First-principles data

formula	symmetry	case	method	remark	result	measured
BiSbSTe2	Pm	(010) surface, 10.5 Å film	PBEsol	-	CBM depth below vacuum 4.41 eV	-
zinc-blende Si0.5Ge0.5	-	(110) facet, 7.9 Å film, hydrogen-capped	r2SCAN	doubtful: it includes the strain energy of another functional's geometry	E_surf with the bulk solid and H2 molecules as reference states 0.230 J m⁻²	-
Al3InGa2Se4S2	Cm	-	PET-OMat-S+D3(BJ) (machine-learned potential)	-	formation energy from the elements -0.65 eV per atom	-
PdTeSe	P3m1, trigonal	point defect Cl_Se, 1 in 9	PBE	-	ΔE_sub -0.24 eV	-
wurtzite cadmium telluride	-	neutral point defect Te_Cd, 36-atom cell	PBE	-	theoretical widest DOS gap near the Fermi level E_F 0.359 eV; theoretical ε(lowest unoccupied) − ε(highest occupied) 0.359 eV	CdTe (P63mc): band gap 1.47 eV (film, UV-Vis absorption)
coloradoite (mercury telluride)	-	-	PBEsol	-	a-axis lattice constant 6.517 Å	a = 6.461 Å (zinc-blende)
TaVN2	P321	-	PET-OMAD-S (machine-learned potential)	-	Hill shear modulus 167.5 GPa; VRH Young's modulus 422.6 GPa; elastic stiffness c11 484.9 GPa; elastic stiffness c12 227.9 GPa; elastic stiffness c13 151.1 GPa; elastic stiffness c33 634.0 GPa	-
antimony(III) telluride	R-3m, rhombohedral	nanosheet, 2 layers	PBE+D3(BJ)	-	CBM depth below vacuum 4.25 eV	-
ZnTeO4	Pnma, orthorhombic	(100) facet, 4.9 Å film	PBE	-	electron work function 6.00 eV	-
hexagonal-diamond germanium	P63/mmc, hexagonal	(10-11) facet, 10.7 Å film, hydrogen-capped	r2SCAN	-	CBM depth below vacuum 3.62 eV	-
Cr2SiO4	Fdd2	B substituting for Si, 1 in 4	PBE	-	a-axis lattice constant 5.645 Å; unit cell dimension b 11.03 Å; unit-cell parameter c 9.585 Å; average of the 4 shortest interatomic distances from the doping site 1.511 Å; lattice volume change on a per-atom basis -5.622 %	-
CdSnSeTe	R3m, rhombohedral	-	revPBE	-	near-Fermi-level density of states (DOS, window half-width ≈ 0.4 eV) 0.166 states/eV per atom	-
FeB-type titanium monosilicide	Pnma, orthorhombic	-	rev-vdW-DF2	doubtful: it includes the strain energy of another functional's geometry	formation energy from the elements -0.76 eV per atom	formation enthalpy -164.6 kJ/mol (298 K)
β-tin silicon	-	point defect In_Si, 3.12% In	PBEsol	-	a-axis lattice constant 4.787 Å; unit-cell parameter c 2.694 Å; average of the 6 shortest interatomic distances from the doping site 2.763 Å; lattice volume change on a per-atom basis 2.681 %	-
Pb2W	P6222, hexagonal	(0001) facet, 10.1 Å film	PBEsol	-	electron work function 4.24 eV	-
ordered WS0.5Se1.5	P2/m, monoclinic	nanosheet, 1 layer	SevenNet-l3i5+D3(BJ) (machine-learned potential)	-	energy of cleavage 0.55 J m⁻²	-
Ge2PBr	-	point defect Te_Br in a sheet, 1 in 8	PBE	doubtful: the moment doesn't fit the electron count, so bands are partly filled on this k-mesh	net spin magnetisation per cell 0.768 Bohr magnetons; largest atomic spin magnetic moment 0.085 Bohr magnetons	-
ordered Mg0.5Zn0.5S0.5Se0.5	P3m1, trigonal	-	PBEsol	-	Hill shear modulus 20.84 GPa; VRH Young's modulus 56.07 GPa; elastic stiffness c11 92.72 GPa; elastic stiffness c12 48.88 GPa; elastic stiffness c13 40.67 GPa; elastic stiffness c33 98.51 GPa	-
ordered Ta0.5Nb0.5P	Imm2, orthorhombic	(100) facet, 5.0 Å film	PBEsol	-	electron work function 4.42 eV	-
PbAu2P2	Cmcm, orthorhombic	neutral point defect Au_Pb, 30-atom cell, from the pure elements	PBEsol	-	formation enthalpy 0.59 eV	-
HfWS2Te2	P-6m2, hexagonal	neutral point defect Te_S, 24-atom cell, from the pure elements	PET-MAD-S 1.6 (machine-learned potential)	doubtful: it includes the strain energy of another functional's geometry	formation enthalpy 1.60 eV	-
K2SnO3	Pnma	neutral Sn vacancy, 24-atom cell, from the pure elements	SevenNet-0 (machine-learned potential)	-	formation enthalpy 7.83 eV	-
Co3Pt2PdO6	C2/m, monoclinic	-	LDA	-	near-Fermi-level density of states (DOS, window half-width ≈ 0.4 eV) 0.258 states/eV per atom; E_mix (ref. PdCoO2 and PtCoO2, both R-3m) 1.781 meV per atom	-
titanium nitride	-	(110) facet, 4.5 Å film	LDA	-	surface energy σ 3.47 J m⁻²	-
ordered Hg0.5Zn0.5S	P63mc, hexagonal	point defect Se_S (next to 1 Hg and 3 Zn), 1 in 16	LDA	doubtful: it includes the strain energy of another functional's geometry	ΔE_sub 0.32 eV	-
TaC	-	(11-20) film, about 11 Å thick, with P for the outermost C	PBEsol	-	near-Fermi-level density of states (DOS, window half-width ≈ 0.2 eV) 0.730 states/eV per atom	-
ordered Cd0.5Zn0.5S0.75Se0.25	Pmm2, orthorhombic	-	HSE06@PBE	-	theoretical bandgap energy 1.96 eV	-
AuCsSe	Cmcm, orthorhombic	neutral point defect Cs_Au, 24-atom cell, from the pure elements	PBE	-	formation enthalpy -0.18 eV	-
Ru2WZr3Si3	Amm2, orthorhombic	(010) facet, 5.9 Å film	r2SCAN	-	near-Fermi-level density of states (DOS, window half-width ≈ 0.2 eV) 0.877 states/eV per atom	-
layered Li2MnO3	C2/m	Cd substituting for Li (site 2 of 3), 1 in 12	LDA	-	ΔE_sub 4.08 eV	-
O3-type NaCrS2	R-3m	P substituting for S, 1 in 14	r²SCAN+rVV10	-	net spin magnetisation per cell 20 Bohr magnetons; largest atomic spin magnetic moment 2.809 Bohr magnetons	-
Al2CTe	R3m, rhombohedral	neutral point defect Al_Te, 64-atom cell	PBEsol	-	mean radial displacement of the defect's first coordination shell (positive outward) -0.157 Å; largest displacement of a host atom 0.321 Å	-